DFT results

compound, space group, system, functional, remark, result, measured
monoclinic ZrO2, -, "neutral missing Zr atom (VZr), 24-atom cell, Zr-rich", DFT-PBEsol, doubtful: it includes the strain energy of another functional's geometry, defect formation enthalpy ΔHf 16.51 eV, -
γ-CuCl, -, "(110)-oriented surface, 9.4 Å film", DFT (LDA), -, calculated band-gap energy 1.13 eV, bulk CuCl (F-43m): band gap = 3.39 eV (2 K)
hexagonal RbSn2AsBr2, P-6m2, "Se atom occupying a Br lattice site (SeBr), 1 in 8", DFT-PBE, doubtful: it includes the strain energy of another functional's geometry, ΔE_sub 0.97 eV, -
t-Te, -, "(0001)-oriented surface, 6.0 Å film", DFT-PBE, -, specific surface energy 0.18 J/m2, -
sillimanite (Al2SiO5), -, -, DFT-PBEsol, -, calculated widest gap in the density of states around EF 5.074 eV; calculated HOMO-LUMO energy gap ΔEHL 5.074 eV, "band gap = 9.1 eV (single crystal, XPS valence edge plus core-level electron energy loss onset)"
orthorhombic Ga3Al2AsSb4, Imm2, "(100)-oriented surface, 4.3 Å film", DFT-PBEsol, -, specific surface energy 0.52 J/m2, -
Cu2O, Pn-3m, "(111) surface, 9.9 Å film", DFT (LDA), -, E_vac − E_VBM 5.25 eV, "ionisation energy = 5.78 eV ((111) face, 90 K, 6 eV laser photoemission)"
tetragonal Cu2NF, P-4m2, "neutral missing N atom (VN), 32-atom cell", DFT-PBE, -, density of states within about 0.4 eV of the Fermi energy 0.380 states/eV per atom, -